Calculations on Ba2 F4 Hg1 Te1 (#156) with rev-vdW-DF2 yield a calculated smallest valence-to-conduction band separation at the same k-point of 0.70 eV. Calculations on α-lithium gallate (#166) with HSE06 hybrid DFT yield a calculated band gap Eg of 5.9 eV. In the lab, LiGaO2 (orthorhombic, Pna21) shows a band gap of 5.6 eV. With HSE06 hybrid DFT, we obtain for Cl1 O1 Tl3 (#194) a V/N of 27 Å³ per atom. Calculations on RaAg2 (I41/amd) with r2SCAN meta-GGA yield a ρ of 7.67 g/cm^3, a ΔE vs. competing phases of 10 meV atom⁻¹, an E_coh of 2.62 eV/atom and a DOS at the Fermi level of 0.44 per eV per atom. With r2SCAN meta-GGA, we obtain for AgPO3 (P212121) a V/N of 14 Å³ per atom. In the lab, AgPO3 (P21/c) shows a volume of 13.11 Å³/atom (diffraction). Calculations on cesium tungsten molybdenum oxide (Cs₆W₂MoO₁₂) (#12) with r2SCAN meta-GGA yield a net magnetic moment μ of 0.0 Bohr magnetons per atom. Calculations on B1 Cs1 O1 S1 (#160) with r²SCAN+rVV10 yield a V/N of 26 Å³ per atom. Calculations on LaPt (Cmcm) with linear response in r²SCAN yield a total EPC strength of 0.45.